First-principles data

## CaFe4Al8 (C2/m), neutral Al vacancy (14-fold site), 26-atom cell, from the pure elements
HSE06 hybrid DFT results
remark: doubtful: it includes the strain energy of another functional's geometry
energy of formation: 2.01 eV

## (11-20)-oriented rhombohedral CoCuAl5 surface (No. 160), 7.0 Å thick film
MACE-MPA-0 (machine-learned potential) results
surface energy γ: 1.19 J/m²

## tetragonal Zr2PbO2 (No. 139), Hf(Zr) center, dopant: Hf, 10%
DFT (PBEsol) results
DOS near EF (about ±0.4 eV): 0.455 states/eV per atom

## (010)-oriented monoclinic ordered GeSe0.5Te0.5 surface (No. 8), 6.1 Å thick film
HSE06 hybrid DFT results
surface energy γ: 0.34 J/m²

## orthorhombic Y2RhPt5 (No. 55), V(Rh)^0 center, 32-atom host supercell, chemical potentials taken from the elemental phases
HSE06 hybrid DFT results
remark: doubtful: it includes the strain energy of another functional's geometry
energy of formation: 0.98 eV

## orthorhombic Li6TaBiO8 (No. 42)
DFT (PBEsol) results
enthalpy of formation: -2.06 eV/atom

## orthorhombic ordered Ba0.25Sr0.75O (No. 38)
WC results
remark: doubtful: it includes the strain energy of another functional's geometry
mixing enthalpy with respect to P42/mnm BaO and P42/mnm SrO: 9.282 meV atom⁻¹

## BeCdSe2 (I-42d)
GW (G0W0@HSE06) results
theoretical largest energy gap near the Fermi level: 3.010 eV
theoretical electronic gap between occupied and empty levels: 3.010 eV

## Ga2Ge2O7 (P21/c), Bi substituting for Ge, 1 in 8
GW (G0W0@r2SCAN) results
theoretical electronic gap between occupied and empty levels: 2.036 eV

## TiW8 (I4/mmm), (110) surface, 6.7 Å film
r2SCAN meta-GGA results
work function φ: 4.94 eV

## tetragonal Ca3LaPd4 (No. 123), Mg(Ca) center (next to 6 Ca and 8 Pd), 1/12 substitution
HSE06 hybrid DFT results
substitution energy E_sub: 0.23 eV

## TaMo2Se3S3 (Cm)
vdW-DF2 results
DOS near EF (about ±0.4 eV): 0.358 states/eV per atom

## tetragonal Pt3Ni4Al7 (No. 123), Ga(Al) center (site 4 of 4), dopant: Ga, 14.3%
HSE06 hybrid DFT results
DOS near EF (about ±0.4 eV): 0.304 states/eV per atom

## orthorhombic silicon(IV) oxide (No. 72), Se(O) center (site 1 of 2), dopant: Se, 4.17%
HISS results
theoretical largest energy gap near the Fermi level: 6.207 eV
theoretical electronic gap between occupied and empty levels: 6.207 eV
measured: undoped SiO2 (amorphous, fused silica): band gap = 9.0 eV (298 K)

## tetragonal Y4CSn2 (No. 139), V(Sn)^0 center, 35-atom host supercell
HSE06 hybrid DFT results
theoretical electronic gap between occupied and empty levels: 0.000 eV

## rhombohedral KScIn2Br6 (No. 146), Cd(In) center (site 2 of 2), 1/6 substitution
LAK results
theoretical largest energy gap near the Fermi level: 1.267 eV
theoretical electronic gap between occupied and empty levels: 0.469 eV

## hexagonal GaAl2As3 (No. 186)
HSE06 hybrid DFT results
theoretical largest energy gap near the Fermi level: 1.885 eV
theoretical electronic gap between occupied and empty levels: 1.885 eV

## La2OS2 (Ibam), neutral O vacancy, 30-atom cell
DSH results
remark: doubtful: the moment doesn't fit the electron count, so bands are partly filled on this k-mesh
theoretical largest energy gap near the Fermi level: 1.884 eV
theoretical electronic gap between occupied and empty levels: 0.000 eV
total spin moment per cell: 1 Bohr magnetons
maximum local spin moment: 0.071 Bohr magnetons

## monoclinic CuAsO2 (No. 5)
MACE-MPA-0 (machine-learned potential) results
enthalpy of formation: -0.93 eV/atom

## SrIrNiZn (R3m), (11-20) surface, 8.4 Å film
DFT (PBEsol) results
DOS near EF (about ±0.2 eV): 0.791 states/eV per atom

## tetragonal RhPd4Cu5 (No. 123)
r2SCAN meta-GGA results
lattice parameter a: 2.985 Å
c-axis length: 14.76 Å

## zinc-blende Si0.5Ge0.5 (No. 216), Cu(Si) center, 1/27 substitution
DFT-LDA results
remark: doubtful
total spin moment per cell: 0.001 Bohr magnetons
maximum local spin moment: 0.000 Bohr magnetons

## CuO (P42/mmc), Sn substituting for Cu, 1 in 16
vdW-DF results
remark: doubtful: it includes the strain energy of another functional's geometry
substitution energy E_sub: -0.26 eV

## monoclinic Sc2CoSiGe (No. 12), Zr(Sc) center (6-fold site), 1/12 substitution
HSE06 hybrid DFT results
DOS near EF (about ±0.4 eV): 0.411 states/eV per atom

## tetragonal MgLa2YN (No. 123), V(Mg)^0 center, 30-atom host supercell, chemical potentials taken from the elemental phases
r2SCAN meta-GGA results
energy of formation: 1.98 eV

## (11-20)-oriented rhombohedral ordered Mg0.4Cd0.6S0.8Se0.2 surface (No. 160), 8.2 Å thick film
DFT-LDA results
remark: doubtful: it includes the strain energy of another functional's geometry
surface energy γ: 0.63 J/m²

## orthorhombic V3C2 (No. 63)
MACE-MPA-0 (machine-learned potential) results
enthalpy of formation: -0.52 eV/atom

## cubic DyHg (No. 221)
MACE-MPA-0 (machine-learned potential) results
average volume per atom: 25.8 Å3/atom
measured: volume = 24.84 Å³/atom (diffraction)

## Ra2PdO3 (Immm), (010) surface, 8.2 Å film
DFT (PBEsol) results
ionization potential: 2.76 eV

## orthorhombic Rh6SnPb (No. 65)
HSE06 hybrid DFT results
incompressibility: 220 GPa

## rhombohedral Mg2AlBiO6 (No. 146), In(Al) center, 1/4 substitution
r2SCAN meta-GGA results
lattice parameter a: 5.206 Å
c-axis length: 13.93 Å
average distance from the dopant site to its 6 nearest neighbors: 2.134 Å
ΔV/V (per-atom volumes): 2.910 %

## triclinic ordered Mg0.8Zn0.2S0.2Te0.8 (No. 1)
DFT (PBEsol) results
electron effective mass m*: 0.16 m_e